First-principles data

Hg4PbTe5 (space group R-3m) / r2SCAN (remark: doubtful) / average DOS within approximately ±0.2 eV of the Fermi level: 0.437 states/eV per atom
Ag₃VS₃Te (space group No. 160) / HSE06 / unit cell dimension a: 8.979 Å / unit-cell edge length c: 9.909 Å / density: 4.308 g cm⁻³ / mean distance to the closest neighbouring atom: 2.358 Å
NiIn₅ (space group No. 123) / MACE-MPA-0 (machine-learned potential) / total-energy difference E − E_Pmma: 40.39 meV/atom
Zr3TiSe8 (space group Cmmm), +3% uniaxial strain along [010], other dimensions held / HSE06 / theoretical band-gap energy: 0.58 eV
LiRhSe₂ (space group No. 164) / HSE06 / mean atomic volume: 17.8 Å³ per atom
MoCo₃Si₅ (space group No. 156) / mBEEF / average DOS within approximately ±0.2 eV of the Fermi level: 0.177 states/eV per atom
YAgMo₂O₈ (space group No. 164) / r²SCAN+rVV10 (remark: doubtful) / average electron effective mass: 2.07 m₀
Tl₂GeSe₃ (space group No. 2), -1.5% equibiaxial strain in (001) / r2SCAN / longest center-to-vertex distance in the Ge coordination polyhedron: 2.416 Å / out-of-plane strain ε_⊥ for the (001) orientation: 1.065 %
Ni₂AgCu₅ (space group No. 12), +2% (010) biaxial strain, out-of-plane dimension fixed / HSE06 / average DOS within approximately ±0.2 eV of the Fermi level: 0.257 states/eV per atom / spin polarisation of the electronic states near the Fermi level: -15.02 % / largest local spin magnetic moment μ_spin: 0.888 Bohr magnetons
YPd4Cu2Si (space group R-3m), -1.5% biaxial strain in the (0001) plane / HSE06 / theoretical band-gap energy: 0.00 eV
TaTi₂W₃Al₂ (space group No. 5) / PET-OMat-S (machine-learned potential) / E_f: -0.14 eV per atom
Bi₂Te₃ (space group No. 164) / r²SCAN+D3(BJ) / hole conductivity effective mass (directional harmonic mean): 0.319 m₀; vs experiment: Bi2Te3 (R-3m): hole mass 0.21 m_e (300 K)
TaMoN2 (space group P-6m2) / r2SCAN / density: 12.11 g cm⁻³ / mean distance to the closest neighbouring atom: 2.203 Å / unit cell dimension a: 2.907 Å / unit-cell edge length c: 5.710 Å / mean bond length between the Ta site and its 6 nearest neighbours: 2.202 Å
PdSe (space group No. 166) / r²SCAN+rVV10 / bulk modulus B: 67 GPa
Gd2S3-type Sc₂O₃ / rigid-ion Morse (force field) / total-energy difference E − E_Pbca: 234.4 meV/atom
CoAlCl₆ (space group No. 12) / optB88-vdW / mean atomic volume: 21.2 Å³ per atom
NbMn₃Te₄ (space group No. 215) / LDA / theoretical band-gap energy: 0.00 eV
EuPo (space group No. 225) / r2SCAN / mean atomic volume: 37.7 Å³ per atom; vs experiment: volume 37.93 Å³/atom (diffraction)
SrMnSb2 (space group P4/nmm), +0.75% biaxial strain in the (001) plane / PBEsol+DMFT / maximum long-time d-shell magnetic moment in the paramagnetic phase: 4.690 Bohr magnetons / maximum short-time (τ = 0) d-shell moment: 4.726 Bohr magnetons
ZnSnO₃ (space group No. 127) / PBEsol / hole conductivity effective mass (directional harmonic mean): 1.526 m₀ / median optical transition energy: 6.373 eV
Ca₃Zn₃Cd (space group No. 44) / PBEsol / average DOS within approximately ±0.2 eV of the Fermi level: 0.735 states/eV per atom
ZrPoTe (space group P63mc) / PBEsol / average DOS within approximately ±0.2 eV of the Fermi level: 0.359 states/eV per atom
sudovikovite (PtSe₂) / rVV10 / average DOS within approximately ±0.2 eV of the Fermi level: 0.277 states/eV per atom / average band velocity magnitude at E_F: 4.034 10⁵ m/s
BSe (space group No. 194) / r²SCAN+rVV10 / E_f: 1.05 eV per atom
Na₄CuBr₅ (space group No. 160) / PBEsol / E_f: -1.30 eV per atom
CS₂ (space group No. 64) / HSE06+D3 / density: 1.429 g cm⁻³ / mean distance to the closest neighbouring atom: 1.542 Å / unit cell dimension a: 6.614 Å / b: 5.558 Å / mean first-shell distance at the S site: 1.542 Å; vs experiment: density 1.554 g/cm³, a = 6.344, b = 5.524, c = 8.997 Å (single crystal, 143 K, single-crystal X-ray diffraction, on the paper's own axes)
Li₂CdPbO₄ (space group No. 10) / r2SCAN / mean atomic volume: 11.6 Å³ per atom
ZrNb3Si2 (space group Fmm2) / AM05 / theoretical band-gap energy: 0.00 eV
ordered RbO₂I₀.₂₅Cl₀.₇₅ (space group No. 44), uniaxial [010] strain of +2% / r2SCAN / mean atomic volume: 20.7 Å³ per atom
Ca₂CoZnO₂S₂ (space group No. 156) / CHGNet 0.3.0 (machine-learned potential) (remark: without LO-TO splitting) / highest phonon wavenumber at q = 0 (without LO–TO splitting): 483 cm^-1
Ni2AgSb (space group P4/mmm) / r2SCAN / mean atomic volume: 14.6 Å³ per atom
VCu6In (space group P4/mmm) / r²SCAN+rVV10 (remark: not the ground state) / magnetic moment: 0.30 μB/atom